MS-PBEl predicts that Al4AsN2P (R3m) has a calculated energy gap of 0.0 eV. B3PW91 gives chalcopyrite MgSiAs2 (I-42d) (-3% biaxial strain in the (001) plane) a calculated energy gap of 2.6 eV. Experiment gives unstrained MgSiAs2 (I-42d) a band gap of 1.83 eV. HSE predicts that BeCd2Te4Zn (R3m) has a calculated energy gap of 1.9 eV. BEEF-vdW gives AuInSn (P2/m) a calculated energy gap of 0.0 eV. r2SCAN+D3(BJ) gives Br6Cu2Mo (R-3) (under biaxial strain of +2.4% in the (0001) plane) a calculated energy gap of 0.0 eV. vdW-DF-cx predicts that NO2ScZn2 (Cmc21) (in the unit cell of Zn2GaNO2) has a calculated energy gap of 2.5 eV. HSE predicts that S2Zr (P21/m) has a calculated energy gap of 1.9 eV. Measurements on S2Zr (1T, P-3m1) find a band gap of 1.7 eV. HSE gives ZnCd2HgS3Se (Pm) a calculated energy gap of 1.4 eV.